TiCaO3 (R-3, No. 148)
functional: mBJ
remark: doubtful
electron band mass: 3.44 mₑ

ordered GeZr0.5Ti0.5O3 (P4mm, No. 99)
functional: SCAN
electron band mass: 0.43 mₑ

ZnCaSSe (P3m1, No. 156)
functional: rSCAN
electron band mass: 0.22 mₑ

sphalerite-type CdSe
functional: LDA
electron band mass: 0.04 mₑ
measured: CdSe (F-43m): electron mass 0.119 m_e (film, doped, 10.5 nm, 4.2 K, cyclotron resonance)

TaLuO4 (P-4m2, No. 115)
functional: r2SCAN
remark: doubtful
electron band mass: 0.71 mₑ

Al2Zn2O5 (P6_3/mmc, No. 194)
functional: PBE
electron band mass: 0.29 mₑ

SnMgO2 (P4mm, No. 99), on the lattice of CdSnO2
functional: rVV10
remark: doubtful
electron band mass: 0.55 mₑ

Al2B3N4P (Imm2), +3.38% shear strain between [001] and [100]
functional: PBE
electron band mass: 0.52 mₑ

AlScO3 (R3c, No. 161)
functional: PBEsol
remark: doubtful
electron band mass: 2.79 mₑ

ordered Mg0.5Zn0.5O (P3m1, No. 156), +1% biaxial strain in the (10-10) plane
functional: GLLB-SC
electron band mass: 0.33 mₑ

tetrarooseveltite (BiAsO4)
functional: PBE
electron band mass: 0.58 mₑ

ordered Tl3Si0.5Ge0.5F7 (Cmmm, No. 65), -1.2% biaxial strain in the (100) plane
functional: r2SCAN
electron band mass: 0.48 mₑ

ordered W0.25Mo0.75O3 (Pm, No. 6), -1.2% uniaxial strain along [100]
functional: rev-vdW-DF2
electron band mass: 0.74 mₑ

In4AlP2As3 (C2)
functional: PBEsol
electron band mass: 0.03 mₑ

ordered BaZr0.5Ti0.5O3 (Pmm2, No. 25), -3% biaxial strain in the (001) plane, other dimensions held
functional: PBE
remark: doubtful
electron band mass: 0.86 mₑ

HfTiO4 (Pmc21), +1.5% biaxial strain in the (100) plane, other dimensions held
functional: AM05
electron band mass: 1.24 mₑ